With OFR2, we obtain for orthorhombic Mo2Ti (Cmme, orthorhombic) an average DOS within approximately ±0.2 eV of the Fermi level of 1.215 states/eV per atom.
With LDA+U, we obtain for trigonal ZnVCaF6 (P312, trigonal) (ε_biax = +3.6% in the (0001) plane, all other strains zero) a max. atomic spin moment ms of 2.641 μB.
Calculations on monoclinic PtHgCl6 (C2/m, monoclinic) (uniaxially strained by +3% along [001]) with HSE06+D3 yield a computed band gap of 2.57 eV.
With HSE, we obtain for beta-BeO a computed minimum direct band gap of 9.080 eV. Experimentally, BeO (P63mc) has a band gap of 10.6 eV.
Calculations on tetragonal SnInAg (P42/mmc, tetragonal) with HSE yield a lowest zone-center optical phonon frequency (negative if imaginary) of 33.16 1/cm.
With PET-OMAD-S (machine-learned potential), we obtain for tetragonal PtTa (P4/mmm, tetragonal) a G_Hill of 120.8 GPa, an aggregate Young's modulus Y (VRH) of 309.5 GPa, a C11 of 428.7 GPa, a C12 of 97.62 GPa, a C13 of 166.3 GPa and a C33 of 409.8 GPa.
Calculations on SrZnO2 (Cmcm) with HSE yield a mean atomic volume of 13.9 Å³/atom. Measurements on SrZnO2 (Pnma) find a volume of 13.90 Å³/atom (diffraction).
Calculations on cubic AuK3O (Pm-3m, cubic) with B1WC yield a computed band gap of 1.57 eV.
With HSE, we obtain for rhombohedral Ga2Y2ScN5 (R3m, rhombohedral) a computed minimum direct band gap of 2.466 eV.
Calculations on VMoP2 (Pmc21) with N12 yield a formation energy per atom of -0.93 eV/atom.
Calculations on orthorhombic Al4CuPtIr2 (C222, orthorhombic) with MACE-MPA-0 (machine-learned potential) yield a G_Hill of 82.62 GPa, an aggregate Young's modulus Y (VRH) of 216.6 GPa, a ν (Hill average) of 0.311, a longitudinal wave velocity of the polycrystalline aggregate of 5.196 km/s, a transverse sound velocity vt of the polycrystalline aggregate of 2.722 km/s and a Debye characteristic temperature from elastic data of 376.3 K.
With GGA-PBEsol, we obtain for orthorhombic GaInZn4Au2La2 (C222, orthorhombic) (remark: doubtful: the k-mesh, or the interpolation on it, may be too coarse) a unit-cell edge length a of 6.127 Å and a c-axis lattice parameter of 6.146 Å.